Relaxed structures from a DFT study of H on Sb's site in AlSb (F-43m); neutral, H relaxed off the site, like an interstitial beside a vacancy

They can include metastable forms, forms that only their symmetry keeps from distorting, and reference structures, such as a clean host or a free molecule. Many lattices were held, and may come from another functional.

A supercell with the defect (32 Al, 1 H and 31 Sb atoms), relaxed in r2SCAN:
64
Lattice="0 12.3673 0 -12.3673 0 0 0 0 12.3673" pbc="T T T"
Al -3.016 3.084 0.048
Al -3.101 9.268 0.009
Al -0.017 6.137 0.09
Al -9.285 9.36 0.051
Al -6.225 12.351 0.09
H -11.396 0.978 0.713
Sb -1.532 10.838 1.514
Sb -4.619 1.547 1.561
Sb -7.709 4.666 1.602
Sb -4.634 7.735 1.588
Sb -10.824 7.751 1.555
Sb -1.298 4.381 1.66
Sb -7.984 11.077 1.662
Al -9.771 0.544 3.141
Al -11.829 2.601 3.142
Al -6.167 3.064 3.124
Al -2.985 6.08 3.05
Al -9.308 6.209 3.126
Al -0.012 9.302 3.092
Al -6.291 9.383 3.051
Al -3.065 12.36 3.096
Sb -1.48 1.515 4.626
Sb -4.615 4.643 4.624
Sb -1.546 7.716 4.615
Sb -7.728 7.758 4.63
Sb -4.656 10.824 4.613
Sb -10.855 10.887 4.618
Sb -7.773 1.579 4.656
Sb -10.792 4.6 4.654
Al -3.059 3.079 6.144
Al -9.294 9.315 6.145
Al -6.213 -0.001 6.151
Al -9.224 3.148 6.248
Al -6.163 6.206 6.171
Al -0.004 6.158 6.152
Al -3.121 9.251 6.159
Al -0.057 12.309 6.238
Sb -10.826 1.542 7.704
Sb -4.645 1.54 7.688
Sb -1.55 4.633 7.716
Sb -10.834 7.729 7.688
Sb -7.736 10.82 7.717
Sb -7.685 4.688 7.782
Sb -4.641 7.73 7.752
Sb -1.602 10.764 7.766
Al -0.026 3.05 9.245
Al -9.319 12.343 9.246
Al -6.131 3.107 9.279
Al -9.264 6.245 9.279
Al -3.09 6.169 9.285
Al -0.029 9.212 9.276
Al -6.201 9.28 9.287
Al -3.156 12.343 9.271
Sb -7.701 1.488 10.788
Sb -1.596 1.524 10.773
Sb -10.877 4.666 10.785
Sb -10.847 10.775 10.775
Sb -4.6 4.625 10.872
Sb -1.55 7.679 10.868
Sb -7.746 7.775 10.874
Sb -4.686 10.82 10.865
Al -8.998 3.37 12.08
Al -0.006 12.366 12.274
Al -6.156 6.215 12.366

A supercell with the defect (108 Al, 1 H and 107 Sb atoms), relaxed in r2SCAN:
216
Lattice="0 18.5509 0 -18.5509 0 0 0 0 18.5509" pbc="T T T"
Al -9.267 3.09 0.022
Al -3.005 3.076 0.031
Al -6.152 6.172 0.014
Al -15.461 9.284 0.022
Al -9.265 9.286 0.007
Al -3.077 9.255 0.018
Al -12.379 12.399 0.014
Al -6.183 12.368 0.008
Al -0.003 12.381 0.008
Al -15.475 15.546 0.031
Al -9.296 15.474 0.018
Al -6.169 18.548 0.008
Al -0.009 6.128 0.077
Al -12.423 18.542 0.077
H -17.562 0.989 0.687
Sb -4.605 1.538 1.541
Sb -17.013 13.946 1.541
Sb -4.626 13.925 1.534
Sb -1.518 17.033 1.501
Sb -10.832 1.556 1.561
Sb -1.261 4.348 1.643
Sb -7.712 4.634 1.559
Sb -13.895 4.656 1.601
Sb -4.55 7.647 1.571
Sb -16.995 7.719 1.561
Sb -10.811 7.74 1.56
Sb -13.917 10.839 1.559
Sb -7.725 10.826 1.566
Sb -1.534 10.819 1.554
Sb -10.904 14.001 1.571
Sb -7.732 17.017 1.554
Sb -14.203 17.29 1.643
Al -9.277 0.012 3.1
Al -15.954 0.554 3.133
Al -17.997 2.597 3.133
Al -12.36 3.072 3.144
Al -6.154 3.078 3.086
Al -2.929 6.026 3.056
Al -15.479 6.191 3.144
Al -9.261 6.184 3.097
Al -6.139 9.242 3.078
Al -18.539 9.273 3.1
Al -12.367 9.29 3.097
Al -15.473 12.397 3.086
Al -9.309 12.412 3.078
Al -3.083 12.378 3.085
Al -6.173 15.468 3.085
Al -0.003 15.502 3.086
Al -12.525 15.622 3.056
Al -3.049 18.548 3.086
Sb -1.467 1.522 4.616
Sb -7.715 1.551 4.636
Sb -4.594 4.618 4.619
Sb -7.71 7.732 4.633
Sb -1.525 7.696 4.621
Sb -17 10.836 4.636
Sb -10.819 10.841 4.633
Sb -4.627 10.817 4.622
Sb -7.734 13.924 4.622
Sb -1.543 13.934 4.626
Sb -13.933 13.957 4.619
Sb -10.855 17.026 4.621
Sb -4.617 17.008 4.626
Sb -17.029 17.084 4.616
Sb -13.96 1.577 4.665
Sb -16.974 4.591 4.665
Sb -10.815 4.655 4.651
Sb -13.896 7.736 4.651
Al -3.039 3.071 6.149
Al -15.479 15.512 6.149
Al -12.394 0.015 6.172
Al -9.264 3.096 6.18
Al -18.536 6.157 6.172
Al -12.351 6.2 6.207
Al -6.153 6.173 6.158
Al -15.455 9.287 6.18
Al -9.265 9.286 6.175
Al -3.083 9.255 6.155
Al -12.378 12.398 6.158
Al -6.192 12.359 6.164
Al -0.006 12.379 6.172
Al -9.296 15.468 6.155
Al -3.098 15.452 6.187
Al -6.172 18.545 6.172
Al -0.037 18.514 6.235
Al -15.409 3.142 6.261
Sb -17.004 1.547 7.733
Sb -4.613 1.541 7.704
Sb -10.832 1.559 7.714
Sb -7.71 4.643 7.715
Sb -1.532 4.623 7.725
Sb -16.992 7.719 7.714
Sb -10.802 7.749 7.741
Sb -4.628 7.722 7.715
Sb -13.908 10.841 7.715
Sb -7.728 10.823 7.731
Sb -1.548 10.81 7.706
Sb -17.01 13.938 7.704
Sb -10.829 13.923 7.715
Sb -4.652 13.899 7.719
Sb -13.928 17.019 7.725
Sb -7.741 17.003 7.706
Sb -13.873 4.678 7.793
Sb -1.574 16.977 7.772
Al -15.465 0.008 9.281
Al -9.288 0 9.25
Al -18.543 3.086 9.281
Al -12.337 3.102 9.3
Al -6.173 3.079 9.251
Al -15.449 6.214 9.3
Al -9.252 6.19 9.276
Al -3.089 6.169 9.26
Al -12.361 9.299 9.276
Al -6.177 9.267 9.268
Al 0 9.263 9.25
Al -3.102 12.346 9.261
Al -15.471 12.378 9.251
Al -9.284 12.374 9.268
Al -6.205 15.449 9.261
Al -0.01 15.435 9.287
Al -12.382 15.462 9.26
Al -3.116 18.541 9.287
Sb -13.9 1.549 10.822
Sb -7.738 1.542 10.797
Sb -1.559 1.542 10.814
Sb -10.791 4.648 10.84
Sb -4.644 4.632 10.807
Sb -17.002 4.651 10.822
Sb -7.717 7.732 10.836
Sb -1.55 7.724 10.804
Sb -13.903 7.76 10.84
Sb -17.009 10.813 10.797
Sb -10.819 10.834 10.836
Sb -4.639 10.806 10.826
Sb -13.919 13.907 10.807
Sb -7.745 13.912 10.826
Sb -1.559 13.881 10.822
Sb -17.009 16.992 10.814
Sb -10.827 17.001 10.804
Sb -4.67 16.992 10.822
Al -0.017 18.534 12.346
Al -15.452 3.099 12.353
Al -9.246 3.096 12.377
Al -3.103 3.088 12.357
Al -12.346 6.205 12.368
Al -6.172 6.176 12.375
Al -0.003 6.191 12.36
Al -15.455 9.305 12.377
Al -9.27 9.281 12.376
Al -3.089 9.259 12.37
Al -0.01 12.333 12.362
Al -12.374 12.379 12.375
Al -6.194 12.356 12.364
Al -15.463 15.447 12.357
Al -3.115 15.436 12.352
Al -9.292 15.462 12.37
Al -12.359 18.548 12.36
Al -6.218 18.541 12.362
Sb -17.01 1.541 13.876
Sb -10.804 1.54 13.909
Sb -4.665 1.542 13.89
Sb -13.903 4.648 13.9
Sb -7.706 4.634 13.941
Sb -1.556 4.645 13.896
Sb -17.011 7.747 13.909
Sb -10.812 7.739 13.936
Sb -4.628 7.717 13.929
Sb -13.917 10.845 13.941
Sb -7.731 10.82 13.933
Sb -1.547 10.794 13.931
Sb -17.009 13.886 13.89
Sb -10.834 13.923 13.929
Sb -4.655 13.896 13.918
Sb -13.906 16.995 13.896
Sb -7.757 17.004 13.931
Sb -1.566 16.985 13.884
Al -12.345 3.107 15.434
Al -0.032 3.053 15.411
Al -15.444 6.206 15.434
Al -0.023 15.422 15.412
Al -15.498 18.519 15.411
Al -3.129 18.528 15.412
Al -9.29 0.003 15.494
Al -6.158 3.085 15.489
Al -9.262 6.185 15.474
Al -3.083 6.173 15.479
Al -18.548 9.261 15.494
Al -12.366 9.289 15.474
Al -6.18 9.266 15.47
Al -3.106 12.346 15.463
Al -15.466 12.393 15.489
Al -9.285 12.371 15.47
Al -6.205 15.445 15.463
Al -12.378 15.468 15.479
Sb -1.589 1.518 16.937
Sb -17.033 16.962 16.937
Sb -13.896 1.492 16.956
Sb -7.724 1.546 17.025
Sb -10.814 4.631 17.019
Sb -4.593 4.617 17.045
Sb -17.059 4.655 16.956
Sb -13.92 7.737 17.019
Sb -7.715 7.722 17.03
Sb -1.527 7.691 17.044
Sb -17.005 10.827 17.025
Sb -10.829 10.836 17.03
Sb -4.637 10.801 17.027
Sb -7.75 13.914 17.027
Sb -1.557 13.899 16.991
Sb -13.934 13.958 17.045
Sb -10.86 17.024 17.044
Sb -4.652 16.994 16.991
Al -15.187 3.364 18.259
Al -18.544 0.007 18.44
Al -12.349 6.202 18.549
Al -3.079 15.472 18.536

A supercell with the defect (32 Al, 1 H and 31 Sb atoms), relaxed in HSE06 with r2SCAN's correction to the forces for the k-mesh:
64
Lattice="0 12.3073 0 -12.3073 0 0 0 0 12.3073" pbc="T T T"
Al -2.989 3.075 0.043
Al -9.236 9.323 0.044
Al -0.014 6.114 0.078
Al -6.196 12.298 0.079
H -11.4 0.909 0.824
Sb -4.592 1.543 1.539
Sb -10.769 7.718 1.539
Sb -1.553 10.758 1.505
Sb -1.282 4.368 1.648
Sb -7.663 4.65 1.594
Sb -4.616 7.698 1.581
Sb -7.944 11.031 1.65
Al -2.962 6.058 3.03
Al -6.255 9.35 3.032
Al -9.71 0.554 3.124
Al -11.759 2.601 3.125
Al -6.122 3.054 3.103
Al -9.259 6.188 3.103
Al -0.009 9.259 3.071
Al -3.052 12.303 3.07
Sb -1.466 1.511 4.586
Sb -7.722 1.581 4.63
Sb -10.731 4.588 4.631
Sb -4.583 4.629 4.597
Sb -7.686 7.728 4.599
Sb -1.532 7.683 4.591
Sb -10.8 10.846 4.585
Sb -4.629 10.781 4.591
Al -6.176 0.008 6.123
Al -3.029 3.071 6.102
Al -12.305 6.135 6.122
Al -6.129 6.184 6.132
Al -3.097 9.215 6.123
Al -9.242 9.283 6.103
Al -9.168 3.143 6.212
Al -0.052 12.259 6.197
Sb -4.607 1.542 7.642
Sb -10.773 7.705 7.641
Sb -10.767 1.544 7.656
Sb -1.535 4.613 7.678
Sb -7.638 4.675 7.743
Sb -4.614 7.699 7.703
Sb -1.589 10.723 7.722
Sb -7.698 10.777 7.678
Al -0.016 3.038 9.196
Al -6.083 3.102 9.225
Al -3.073 6.143 9.232
Al -9.213 6.228 9.224
Al -6.168 9.24 9.232
Al -0.02 9.179 9.223
Al -9.273 12.295 9.197
Al -3.133 12.292 9.223
Sb -7.654 1.495 10.72
Sb -1.574 1.517 10.722
Sb -10.816 4.656 10.72
Sb -10.795 10.737 10.723
Sb -4.569 4.611 10.82
Sb -1.538 7.647 10.802
Sb -7.704 7.744 10.818
Sb -4.664 10.774 10.803
Al -8.928 3.381 12.001
Al -0.03 12.281 12.236
Al -6.125 6.19 12.304
Al -3.1 9.211 12.302

A supercell with the defect (32 Al, 1 H and 31 Sb atoms), relaxed in PBEsol with r2SCAN's correction to the forces for the k-mesh:
64
Lattice="0 12.3379 0 -12.3379 0 0 0 0 12.3379" pbc="T T T"
Al -6.143 6.2 -0.001
Al -9.259 9.347 0.047
Al -3.092 9.25 0.005
Al -2.997 3.087 0.052
Al -0.022 6.124 0.09
Al -6.214 12.315 0.094
H -11.341 0.997 0.766
Sb -4.603 1.544 1.546
Sb -10.798 7.739 1.542
Sb -1.523 10.817 1.505
Sb -7.689 4.656 1.605
Sb -4.623 7.719 1.586
Sb -1.275 4.359 1.671
Sb -7.984 11.063 1.669
Al -2.967 6.067 3.034
Al -6.278 9.372 3.037
Al -3.049 0.002 3.083
Al -9.755 0.563 3.1
Al -11.777 2.589 3.102
Al -6.145 3.053 3.114
Al -9.289 6.201 3.115
Al -0.004 9.288 3.081
Sb -1.46 1.53 4.595
Sb -7.759 1.572 4.632
Sb -10.775 4.59 4.63
Sb -4.599 4.639 4.605
Sb -7.705 7.744 4.613
Sb -1.541 7.706 4.597
Sb -4.641 10.808 4.595
Sb -10.815 10.879 4.591
Al -6.195 0.006 6.132
Al -3.041 3.08 6.117
Al -0.004 6.151 6.131
Al -3.114 9.235 6.138
Al -9.265 9.305 6.119
Al -9.198 3.151 6.221
Al -6.146 6.193 6.151
Al -0.053 12.287 6.211
Sb -10.794 1.545 7.671
Sb -4.623 1.545 7.662
Sb -1.543 4.627 7.695
Sb -10.8 7.72 7.659
Sb -4.627 7.714 7.729
Sb -1.596 10.745 7.741
Sb -7.712 10.798 7.695
Sb -7.66 4.679 7.764
Al -0.019 3.045 9.215
Al -0.024 9.197 9.248
Al -9.292 12.322 9.216
Al -3.143 12.32 9.249
Al -6.107 3.102 9.258
Al -9.238 6.236 9.253
Al -3.081 6.158 9.261
Al -6.183 9.259 9.262
Sb -10.819 10.763 10.746
Sb -7.675 1.484 10.758
Sb -1.582 1.528 10.751
Sb -10.855 4.664 10.751
Sb -1.543 7.666 10.838
Sb -7.727 7.76 10.85
Sb -4.674 10.798 10.836
Sb -4.582 4.618 10.85
Al -8.979 3.363 12.051
Al -12.326 0.017 12.262
